DFT results

[DFT-LDA] CdS [R3m, rhombohedral]: average volume per atom = 24.4 Å^3/atom [experiment: CdS (F-43m): volume 24.81 Å³/atom (diffraction)]
[HSE06 hybrid DFT] BaSnF6 [R-3m, rhombohedral], +1% uniaxial strain along [11-20]: calculated E_g = 7.60 eV
[r2SCAN meta-GGA] rock-salt TiN [Fm-3m], +0.5% biaxial strain in the (001) plane: crystal density = 5.377 g cm⁻³, average nearest-neighbour interatomic distance = 2.112 Å, minimum first-shell coordination distance d_min of Ti = 2.112 Å, maximum first-shell Ti–neighbour separation r_max = 2.127 Å, strain component in the direction normal to (001) = -0.196 % [experiment: unstrained TiN (face-centred cubic, Fm-3m): density 5.43 g/cm³]
[r2SCAN meta-GGA] Ta2Mo2C3 [R3m]: average volume per atom = 11.7 Å^3/atom
[DFT (PBEsol)] CsYIn2I4Br2 [P1, triclinic]: calculated E_g = 2.24 eV
[MS2] anatase TiO2: calculated direct gap E_g,dir = 2.862 eV [experiment: smallest direct gap 3.5 eV (anatase)]
[WC] LiHfNO [P-6m2, hexagonal]: hole effective mass m_h* harmonically averaged over directions = 1.200 m_0
[DFT (PBEsol)] NiPt2Au9 [C2/m], +1.5% biaxial strain in the (001) plane: average volume per atom = 16.3 Å^3/atom
[HSE06 hybrid DFT] MoIr7 [Fm-3m, cubic]: mean density of states in a window of roughly ±0.2 eV centred on E_F = 0.580 states/eV per atom, arithmetic mean of the Voigt and Reuss shear moduli = 264.5 GPa, Young's modulus (Voigt–Reuss–Hill average) = 647.2 GPa, elastic constant C11 = 666.3 GPa, elastic constant C12 = 251.8 GPa, elastic constant C44 = 311.3 GPa
[vdW-DF3-opt2] BaSr2ZnSi2O8 [P-3m1, trigonal]: lowest q = 0 optical phonon frequency ν_opt (minus sign if imaginary) = -48.08 cm-1
[DFT-LDA] Ca4AsSbO [I4mm, tetragonal], -0.8% biaxial strain in the (100) plane: lowest q = 0 optical phonon frequency ν_opt (minus sign if imaginary) = 91.66 cm-1
[DFT (PBEsol)] wurtzite SiGe [P63mc]: lowest q = 0 optical phonon frequency ν_opt (minus sign if imaginary) = 67.04 cm-1